Simulation summary

crystal & space group & case & theory & remark & result & observed \\
\hline
ordered Hf$_{0.375}$Ti$_{0.625}$N & P2/m, no. 10 & - & RPBE & - & density of states within about 0.4 eV of the Fermi energy 0.397 states/eV per atom & - \\
hexagonal Ta$_5$Si$_3$ & P6$_3$/mcm, no. 193 & +2% equibiaxial strain in (0001), other strain components zero & PW91 & - & density of states within about 0.4 eV of the Fermi energy 0.674 states/eV per atom & - \\
Au$_9$HgSn$_2$ & C2, no. 5 & +3% equibiaxial strain in (001), other strain components zero & DFT-r2SCAN & - & density of states within about 0.4 eV of the Fermi energy 0.291 states/eV per atom; mean in-plane normal stress in the tension-positive convention 4.575 GPa & - \\
VS & Pnma, no. 62 & - & revPBE & - & density of states within about 0.4 eV of the Fermi energy 0.882 states/eV per atom & - \\
ZrAl3-type MnPd$_3$ & - & non-spin-polarized & DFT-PBEsol & - & density of states within about 0.4 eV of the Fermi energy 1.931 states/eV per atom; energy referenced to the solution from a ferromagnetic initial guess 1435 meV per Mn atom & - \\
ordered Pd$_2$Ge$_{0.5}$Si$_{0.5}$ & Pmmn, no. 59 & under 2 GPa & DFT-PBE & - & density of states within about 0.4 eV of the Fermi energy 0.464 states/eV per atom & - \\
Ti$_8$C$_5$ & R$\bar{3}$m, no. 166 & (0001)-plane biaxial strain: +0.5% & DFT-PBE & - & density of states within about 0.4 eV of the Fermi energy 0.493 states/eV per atom & - \\
NiFe & Pmmm, no. 47 & - & DFT-PBEsol & - & density of states within about 0.4 eV of the Fermi energy 0.797 states/eV per atom; electron spin polarization in an energy window around E$_F$ -25.19 %; maximum atom-resolved spin moment 2.541 μB; E − E(Pmmn ordering) -53.63 meV per atom & NiFe (alloy, Fm-3m): ordered moment 2.6 μB (for Fe, neutron diffuse scattering) \\
PdSe$_2$ & Pa$\bar{3}$, no. 205 & - & optB88-vdW & - & density of states within about 0.4 eV of the Fermi energy 0.582 states/eV per atom & - \\
CoAl & P6$_3$/mmc, no. 194 & FM & DFT-r2SCAN & - & density of states within about 0.4 eV of the Fermi energy 0.662 states/eV per atom; electron spin polarization in an energy window around E$_F$ -54.33 %; maximum atom-resolved spin moment 0.970 μB & - \\
Ru & Fm$\bar{3}$m, no. 225 & - & DFT-r2SCAN & - & density of states within about 0.4 eV of the Fermi energy 1.042 states/eV per atom & - \\
Te$_3$MoO$_{12}$ & Pmm2, no. 25 & - & DFT-PBE & - & density of states within about 0.4 eV of the Fermi energy 0.149 states/eV per atom & - \\
ordered Sr$_{0.5}$Ca$_{0.5}$Pt$_5$ & P6/mmm, no. 191 & - & DFT (LDA) & - & density of states within about 0.4 eV of the Fermi energy 0.718 states/eV per atom & - \\
Chevrel-phase Mo$_6$PbS$_8$ & - & - & AM05 & doubtful: the average over energy may be far from the value at the Fermi level itself, and can even change the other way & density of states within about 0.4 eV of the Fermi energy 0.497 states/eV per atom & - \\
Ta5MoN6 & P-6m2 & +2.4% biaxial strain in the (0001) plane, other dimensions held & DFT-PBE & - & density of states within about 0.4 eV of the Fermi energy 0.177 states/eV per atom & - \\
Ti$_2$CdSi & Pmmm, no. 47 & - & DFT-r2SCAN & - & density of states within about 0.4 eV of the Fermi energy 0.783 states/eV per atom & - \\
HfMoO$_4$ & Pc, no. 7 & - & DFT-PBEsol & - & density of states within about 0.4 eV of the Fermi energy 0.388 states/eV per atom & - \\
WMoSeTe3 & Pm & +1% biaxial strain in the (001) plane & PBE+D3(BJ) & - & density of states within about 0.4 eV of the Fermi energy 0.339 states/eV per atom; strain energy E$_s$ 2.168 meV per atom; mean in-plane normal stress in the tension-positive convention 1.570 GPa & - \\
Hf$_3$Ni$_2$Si$_3$ & Cmcm, no. 63 & +1.6% equibiaxial strain in (010), other strain components zero & DFT-r2SCAN & - & density of states within about 0.4 eV of the Fermi energy 0.488 states/eV per atom; strain energy E$_s$ 9.379 meV per atom; mean in-plane normal stress in the tension-positive convention 6.145 GPa & - \\
PbSi7C4Ge4 & P3m1 & at 5 GPa & DFT-PBE & - & density of states within about 0.4 eV of the Fermi energy 0.276 states/eV per atom & - \\
TiNbCo$_4$ & Pmma, no. 51 & (010)-plane biaxial strain: +2.4% & DFT-PBEsol & - & density of states within about 0.4 eV of the Fermi energy 1.476 states/eV per atom; electron spin polarization in an energy window around E$_F$ -15.41 %; maximum atom-resolved spin moment 0.707 μB; strain energy E$_s$ 16.91 meV per atom; mean in-plane normal stress in the tension-positive convention 8.758 GPa & - \\
Hf2Zr2Se5Te3 & Pm & - & DFT (LDA) & - & density of states within about 0.4 eV of the Fermi energy 0.242 states/eV per atom & - \\
ZnMnTe$_2$ & Pmmm, no. 47 & (010)-plane biaxial strain: +1.5% & DFT-PBEsol & - & density of states within about 0.4 eV of the Fermi energy 0.303 states/eV per atom; maximum atom-resolved spin moment 3.836 μB; strain energy E$_s$ 3.145 meV per atom; mean in-plane normal stress in the tension-positive convention 1.564 GPa & - \\
BaLaAg$_{10}$ & Pmmm, no. 47 & - & DFT-PBE & - & density of states within about 0.4 eV of the Fermi energy 0.465 states/eV per atom & - \\